PET-OMAD-S (machine-learned potential) gives F$_{2}$STi (No. 123) (fixed HfSF$_{2}$ cell) a G$_{H}$ of 39.36 GPa, a Young's modulus (Voigt–Reuss–Hill average) of 91.49 GPa, a C11 of 114.4 GPa, a C12 of 1.54 GPa, a C13 of 5.35 GPa and a C33 of 158.5 GPa.
MACE-MPA-0 (machine-learned potential) gives Fe2CoPd (P4/mmm) a G$_{H}$ of 74.20 GPa, a Young's modulus (Voigt–Reuss–Hill average) of 195.1 GPa, a C11 of 258.3 GPa, a C12 of 101.4 GPa, a C13 of 159.1 GPa and a C33 of 229.5 GPa.
PET-OMat-S (machine-learned potential) predicts that Au3Zn (R-3m) has a G$_{H}$ of 10.96 GPa, a Young's modulus (Voigt–Reuss–Hill average) of 31.89 GPa, a C11 of 124.2 GPa, a C12 of 108.3 GPa, a C13 of 109.2 GPa and a C33 of 176.2 GPa.
PET-MAD-S 1.6 (machine-learned potential) gives Ga$_{3}$Ir$_{4}$Si (No. 229) a G$_{H}$ of 23.20 GPa, a Young's modulus (Voigt–Reuss–Hill average) of 67.05 GPa, a C11 of 205.3 GPa, a C12 of 203.2 GPa, a C44 of 72.28 GPa and a Poisson's ratio from the Hill-averaged bulk and shear moduli of 0.445.
PET-OMAD-S (machine-learned potential) gives CsK$_{5}$S$_{6}$ (No. 38) a G$_{H}$ of 9.77 GPa and a Young's modulus (Voigt–Reuss–Hill average) of 24.93 GPa.
SevenNet-l3i5+D3(BJ) (machine-learned potential) gives MgO$_{6}$Zn$_{5}$ (No. 146) a G$_{H}$ of 37.83 GPa, a Young's modulus (Voigt–Reuss–Hill average) of 103.7 GPa, a C11 of 189.0 GPa, a C12 of 117.3 GPa, a C13 of 100.6 GPa and a C33 of 186.2 GPa.
DFT-PBE predicts that InSe (No. 58) has a G$_{H}$ of 13.81 GPa, a Young's modulus (Voigt–Reuss–Hill average) of 32.81 GPa, a Poisson's ratio from the Hill-averaged bulk and shear moduli of 0.188, a polycrystalline longitudinal sound velocity of 2.536 km s⁻¹ and a polycrystalline shear wave velocity of 1.572 km s⁻¹.
SevenNet-l3i5 (machine-learned potential) predicts that L12 Cu$_{3}$Pt (fixed PtNi$_{3}$ cell) has a G$_{H}$ of 72.25 GPa, a Young's modulus (Voigt–Reuss–Hill average) of 198.0 GPa, a C11 of 306.4 GPa, a C12 of 227.7 GPa, a C44 of 108.4 GPa and a Poisson's ratio from the Hill-averaged bulk and shear moduli of 0.370.
PET-OMat-S (machine-learned potential) gives FeS (No. 225) (remark: not the ground state) a G$_{H}$ of 22.72 GPa, a Young's modulus (Voigt–Reuss–Hill average) of 62.42 GPa, a C11 of 157.5 GPa, a C12 of 45.01 GPa, a C44 of 11.06 GPa and a Poisson's ratio from the Hill-averaged bulk and shear moduli of 0.374.
PET-MAD-S 1.6 (machine-learned potential) predicts that Al$_{2}$As$_{3}$BiIn$_{2}$ (No. 6) has a G$_{H}$ of 27.44 GPa, a Young's modulus (Voigt–Reuss–Hill average) of 70.51 GPa, a Poisson's ratio from the Hill-averaged bulk and shear moduli of 0.285, a polycrystalline longitudinal sound velocity of 4.123 km s⁻¹, a polycrystalline shear wave velocity of 2.262 km s⁻¹ and an elastic Debye temperature θ$_{D}$ of 248.0 K.
PET-OMAD-S (machine-learned potential) predicts that CsCl-type CaHg has a G$_{H}$ of 22.11 GPa, a Young's modulus (Voigt–Reuss–Hill average) of 55.79 GPa, a C11 of 60.46 GPa, a C12 of 28.28 GPa, a C44 of 27.36 GPa and a Poisson's ratio from the Hill-averaged bulk and shear moduli of 0.262.
SevenNet-0 (machine-learned potential) predicts that Mg2ZrTiO6 (P4/mmm) has a G$_{H}$ of 58.95 GPa, a Young's modulus (Voigt–Reuss–Hill average) of 159.0 GPa, a C11 of 253.0 GPa, a C12 of 174.9 GPa, a C13 of 100.9 GPa and a C33 of 313.6 GPa.
DFT-PBEsol gives CdHgZnTe3 (P3m1) a G$_{H}$ of 15.42 GPa, a Young's modulus (Voigt–Reuss–Hill average) of 41.35 GPa, a C11 of 66.56 GPa, a C12 of 33.74 GPa, a C13 of 28.70 GPa and a C33 of 74.20 GPa.
DFT (LDA) gives rock-salt GeSe (No. 225) a G$_{H}$ of 54.31 GPa, a Young's modulus (Voigt–Reuss–Hill average) of 129.5 GPa, a C11 of 197.3 GPa, a C12 of 6.68 GPa, a C44 of 36.58 GPa and a Poisson's ratio from the Hill-averaged bulk and shear moduli of 0.193.
Stillinger-Weber (force field) gives ordered Hg$_{0.125}$Zn$_{0.875}$S$_{0.75}$Se$_{0.25}$ (No. 8) a G$_{H}$ of 31.32 GPa and a Young's modulus (Voigt–Reuss–Hill average) of 83.43 GPa.
DFT (r2SCAN) gives Nb$_{2}$O$_{5}$ (No. 59) a G$_{H}$ of 55.84 GPa, a Young's modulus (Voigt–Reuss–Hill average) of 150.0 GPa, a Poisson's ratio from the Hill-averaged bulk and shear moduli of 0.344, a polycrystalline longitudinal sound velocity of 7.218 km s⁻¹ and a polycrystalline shear wave velocity of 3.525 km s⁻¹. Experimentally, Nb2O5 (P2/m) has a shear modulus of 58.5 GPa (polycrystal, 295 K, sonic resonance) and a Poisson's ratio of 0.32 (polycrystal, 295 K, sonic resonance). Experimentally, Nb2O5 (phase not stated) has a Young's modulus of 180 GPa (298 K).
PBE+D3(BJ) gives ordered CdS$_{0.5}$Se$_{0.5}$ (No. 160) a G$_{H}$ of 14.76 GPa, a Young's modulus (Voigt–Reuss–Hill average) of 40.60 GPa, a C11 of 79.21 GPa, a C12 of 43.94 GPa and a C13 of 39.39 GPa.
PET-OMat-S (machine-learned potential) gives ordered Cd$_{2}$Sb$_{3}$I$_{0.5}$Cl$_{0.5}$ (No. 5) a G$_{H}$ of 11.33 GPa, a Young's modulus (Voigt–Reuss–Hill average) of 28.76 GPa, a Poisson's ratio from the Hill-averaged bulk and shear moduli of 0.270, a polycrystalline longitudinal sound velocity of 2.586 km s⁻¹, a polycrystalline shear wave velocity of 1.452 km s⁻¹ and an elastic Debye temperature θ$_{D}$ of 147.7 K.
PET-OMat-S (machine-learned potential) gives Cu2NCl (P3m1) a G$_{H}$ of 21.00 GPa, a Young's modulus (Voigt–Reuss–Hill average) of 56.38 GPa, a C11 of 123.0 GPa, a C12 of 73.49 GPa, a C13 of 24.03 GPa and a C33 of 79.72 GPa.
SevenNet-l3i5 (machine-learned potential) predicts that Ba$_{3}$HfO$_{9}$Sn$_{2}$ (No. 65) has a G$_{H}$ of 92.71 GPa, a Young's modulus (Voigt–Reuss–Hill average) of 229.6 GPa, a Poisson's ratio from the Hill-averaged bulk and shear moduli of 0.238, a polycrystalline longitudinal sound velocity of 6.076 km s⁻¹, a polycrystalline shear wave velocity of 3.563 km s⁻¹ and an elastic Debye temperature θ$_{D}$ of 479.7 K.
PET-OMat-S (machine-learned potential) gives ordered MnS$_{0.5}$Te$_{0.5}$ (No. 156) (remark: not the ground state) a G$_{H}$ of 9.80 GPa, a Young's modulus (Voigt–Reuss–Hill average) of 26.77 GPa, a C11 of 46.45 GPa, a C12 of 24.80 GPa, a C13 of 22.76 GPa and a C33 of 67.18 GPa.
SevenNet-l3i5 (machine-learned potential) predicts that AlCo$_{7}$Mo$_{3}$Nb$_{2}$ (No. 160) has a G$_{H}$ of 74.57 GPa, a Young's modulus (Voigt–Reuss–Hill average) of 203.4 GPa, a C11 of 369.8 GPa, a C12 of 205.6 GPa, a C13 of 182.3 GPa and a C33 of 358.4 GPa.
DFT-PBE gives CdLi$_{2}$Se$_{4}$Si (No. 82) a G$_{H}$ of 14.58 GPa, a Young's modulus (Voigt–Reuss–Hill average) of 38.12 GPa, a C11 of 46.42 GPa, a C12 of 22.47 GPa and a C13 of 28.38 GPa.
PET-OMat-S (machine-learned potential) gives CoGePdSi (No. 6) a G$_{H}$ of 61.27 GPa, a Young's modulus (Voigt–Reuss–Hill average) of 162.1 GPa, a Poisson's ratio from the Hill-averaged bulk and shear moduli of 0.323, a polycrystalline longitudinal sound velocity of 5.479 km s⁻¹, a polycrystalline shear wave velocity of 2.804 km s⁻¹ and an elastic Debye temperature θ$_{D}$ of 386.4 K.